Computed values

PBE+U gives orthorhombic perovskite samarium orthoferrite an atomic volume of 12 Å3/atom. Measurements on it find a volume of 11.64 Å³/atom (296 K, diffraction). r²SCAN gives NbRh₃ (#221) an atomic volume of 14 Å3/atom. Experiment gives it a volume of 14.34 Å³/atom (diffraction). r2SCANh predicts that CsDyCdSe3 (Cmcm) has an atomic volume of 32 Å3/atom. Experiment gives it a volume of 31.00 Å³/atom (153 K, diffraction). HSEsol gives CsLiSO4 (Pnma) an atomic volume of 16 Å3/atom. In experiments on it, the volume is 16.25 Å³/atom (diffraction). AM05 gives CeIn3 (Pm-3m) an atomic volume of 25 Å3/atom. Measurements on CeIn3 (Pm-3m) find a volume of 25.80 Å³/atom (diffraction). MS2 predicts that Mg₇Si₄O₁₄(OH)₂ (#5) has an atomic volume of 9 Å3/atom. As measured, Mg7Si4O14(OH)2 (Pmma) has a volume of 9.28 Å³/atom (diffraction). SCAN predicts that CsInTe₂ (#15) has an atomic volume of 44 Å3/atom. When CsInTe2 (C2/c) is measured, the volume is 42.56 Å³/atom (293 K, diffraction). vdW-DF3-opt2 predicts that Ge (germanium) has an atomic volume of 23 Å3/atom. Experiment gives it a volume of 22.64 Å³/atom (298 K, diffraction). BEEF-vdW predicts that Ti₂Ag (#139) has an atomic volume of 18 Å3/atom. MS2 predicts that hexagonal close-packed titanium has an atomic volume of 17 Å3/atom. Experimentally, Ti (P63/mmc) has a volume of 17.64 Å³/atom (diffraction). r²SCAN gives cubic iron disulfide an atomic volume of 13 Å3/atom. As measured, FeS2 (Pa-3) has a volume of 13.25 Å³/atom (diffraction). B3LYP predicts that Ni2TiSn (Fm-3m) has an atomic volume of 14 Å3/atom. When Ni2TiSn (Fm-3m) is measured, the volume is 14.11 Å³/atom (diffraction). PBE+D3 predicts that KZn₄(BO₃)₃ (#13) has an atomic volume of 13 Å3/atom. Experimentally, KZn4(BO3)3 (P2/c) has a volume of 12.70 Å³/atom (diffraction). HSE06+D3 gives Heusler Ru₂TiSn an atomic volume of 14 Å3/atom. r²SCAN gives euclase (BeAlSiO₄(OH)) an atomic volume of 9 Å3/atom. Measurements on it find a volume of 8.67 Å³/atom (diffraction). HSE gives RhSi (P21/c) an atomic volume of 13 Å3/atom. Experiment gives it a volume of 13.04 Å³/atom (diffraction). PBE+D3 predicts that fluorite-type lutetium dihydride (#225) has an atomic volume of 10 Å3/atom. Experimentally, it has a volume of 10.62 Å³/atom (diffraction). revPBE predicts that quartz-type gallium arsenate has an atomic volume of 15 Å3/atom. In experiments on it, the volume is 13.63 Å³/atom (293 K, diffraction). revPBE+D3 gives hexagonal close-packed osmium an atomic volume of 14 Å3/atom. Experiment gives it a volume of 13.98 Å³/atom (diffraction). HSEsol gives MnPS₃ (manganese phosphorus trisulfide) (#12) an atomic volume of 21 Å3/atom. GGA-PBE gives Ta₅Ge₃ (#140) an atomic volume of 17 Å3/atom. GGA-PBEsol predicts that chalcopyrite manganese germanium diphosphide has an atomic volume of 19 Å3/atom. rev-vdW-DF2 gives theta-copper dialuminide (#140) an atomic volume of 15 Å3/atom. Experiment gives CuAl2 (I4/mcm) a volume of 14.96 Å³/atom (diffraction). BLYP gives rock-salt strontium sulfide an atomic volume of 29 Å3/atom. In the lab, it shows a volume of 27.27 Å³/atom (diffraction).